First-principles data

## K8 Ni2 O16 W3 [C2, no. 5]
r²SCAN+U results
average volume per atom: 19.4 Å³ per atom

## Rb2LiLuF6 [Fm-3m]
DFT (PBE) results
average volume per atom: 16.1 Å³ per atom

## famatinite (Cu3SbS4)
HSEsol results
average volume per atom: 19.0 Å³ per atom
observed: volume = 19.49 Å³/atom (diffraction)

## In8 Rh1 Y2 [P4/mmm, no. 123]
r2SCAN meta-GGA results
average volume per atom: 23.4 Å³ per atom

## aluminum chloride oxide [Pmmn, no. 59]
optB86b-vdW results
average volume per atom: 15.0 Å³ per atom
observed: volume = 16.71 Å³/atom (diffraction)

## ordered Mg0.5Cd0.5S [F-43m, no. 216]
r²SCAN+rVV10 results
average volume per atom: 23.8 Å³ per atom

## ferrous phosphite [Pnma, no. 62]
r²SCAN+U results
average volume per atom: 9.9 Å³ per atom

## Bi1 Cs2 I6 Tl1 [Fm-3m, no. 225]
r2SCAN meta-GGA results
average volume per atom: 51.5 Å³ per atom

## Hg1 Mg2 Po4 Zn1 [I-42m, no. 121]
r²SCAN+rVV10 results
average volume per atom: 35.4 Å³ per atom

## Mg4 Sb2 Sn1 Zn1 [R3m, no. 160]
vdW-DF-cx results
average volume per atom: 25.1 Å³ per atom

## Ba8Mn2O9 [P-3m1]
r2SCAN meta-GGA results
average volume per atom: 21.2 Å³ per atom

## zirconium monosulfide [P4/nmm, no. 129]
DFT (PBE) results
average volume per atom: 18.0 Å³ per atom
observed: volume = 19.88 Å³/atom (diffraction)